Computed values

Formula, Space group, Case, Method, Result, observed
HfTiO4, Cmmm, -, r2SCAN, calculated minimum direct energy gap 2.625 eV, -
SbSe2, "C2/m, #12", "biaxial ε_∥ = +3%, (001) plane", HSE06+D3, calculated minimum direct energy gap 1.582 eV; energy relative to the unstrained structure 6.342 meV/atom; mean in-plane stress σ_∥ (positive = tensile) 1.111 GPa, -
Al2TeSe, P-6m2, on the lattice of Ga2TeSe, r²SCAN+D3(BJ), calculated minimum direct energy gap 1.524 eV, -
RaAs2O6, P-31m, "+2.4% uniaxial strain along [1-100], other dimensions held", B1WC, calculated minimum direct energy gap 4.964 eV, -
K6H2ClF3, "Cm, #8", -, r2SCAN, calculated minimum direct energy gap 4.096 eV, -
CsBaH3, Pm-3m, -, PBEsol, calculated minimum direct energy gap 1.892 eV, -
C6H3Cl3, "C2/c, #15", pressurized to 3 GPa, rVV10, calculated minimum direct energy gap 3.087 eV, -
Ba4Hf3S10, "I4/mmm, #139", -, HSE06, calculated minimum direct energy gap 1.842 eV, -
AgH2PO4, "Fdd2, #43", -, HSE06, calculated minimum direct energy gap 4.996 eV, -
beta-cristobalite silica, "I-42d, #122", -, DD-RSH-CAM, calculated minimum direct energy gap 11.23 eV, "SiO2 (P42/mnm): optical gap 8.75 eV (single crystal, 290 K, optical absorption threshold)"
CSi5, "R32, #155", "biaxial ε_∥ = -0.5%, (0001) plane", MS2, calculated minimum direct energy gap 1.208 eV, -
Pb3ZnSSe3, "Cm, #8", lattice parameters set to Pb3CdSSe3 values, HSE06, calculated minimum direct energy gap 1.231 eV; shear modulus (VRH average) 15.36 GPa; aggregate Young's modulus Y (VRH) 35.35 GPa; Hill-averaged Poisson ratio 0.151; polycrystalline longitudinal sound velocity 2.257 km/s; transverse elastic wave velocity in the polycrystal 1.447 km/s, -
ordered YIn0.75Ga0.25O3, "P-1, #2", -, PBEsol, calculated minimum direct energy gap 2.868 eV, -
InSb3STe5, "Cm, #8", -, DD-r²SCANH, calculated minimum direct energy gap 0.698 eV, -
ordered CsRbAuP0.5As0.5, "Pm, #6", lattice parameters set to Cs2Rb2Ag2PAs values, HSE06, calculated minimum direct energy gap 1.453 eV, -
C2HCl5, "Pnma, #62", pressurized to 1.5 GPa, LDA, calculated minimum direct energy gap 4.494 eV, -
LuAgOSe, "P4/nmm, #129", -, HSE06, calculated minimum direct energy gap 1.970 eV, -
Sr3GeH2, Cmcm, -, ωB97X, calculated minimum direct energy gap 4.406 eV, -
CdSb2S4, "R-3m, #166", -, HSE06+D3, calculated minimum direct energy gap 1.270 eV; hole eff. mass (directional harmonic avg.) 1.099 mₑ, -
C6Cl2N4S2, "P21/c, #14", pressurized to 2 GPa, LDA, calculated minimum direct energy gap 1.245 eV, -
LiVPtHg, "F-43m, #216", -, HSE06, calculated minimum direct energy gap 0.824 eV; shear modulus (VRH average) 33.69 GPa; aggregate Young's modulus Y (VRH) 93.90 GPa; c11 169.2 GPa; c12 136.0 GPa; c44 53.90 GPa, -
Mg2CdO3, "P2/m, #10", -, B1WC, calculated minimum direct energy gap 2.994 eV; median optical transition energy 10.72 eV, -
rhombohedral selenium, "R-3, #148", pressurized to 1.5 GPa, PBEsol+D3+SOC, calculated minimum direct energy gap 1.299 eV, Se (P3221) at ambient pressure: smallest direct gap 1.95 eV (at an unstated temperature)
C8H6N2O2Se4, "P-1, #2", -, BEEF-vdW, calculated minimum direct energy gap 1.001 eV, -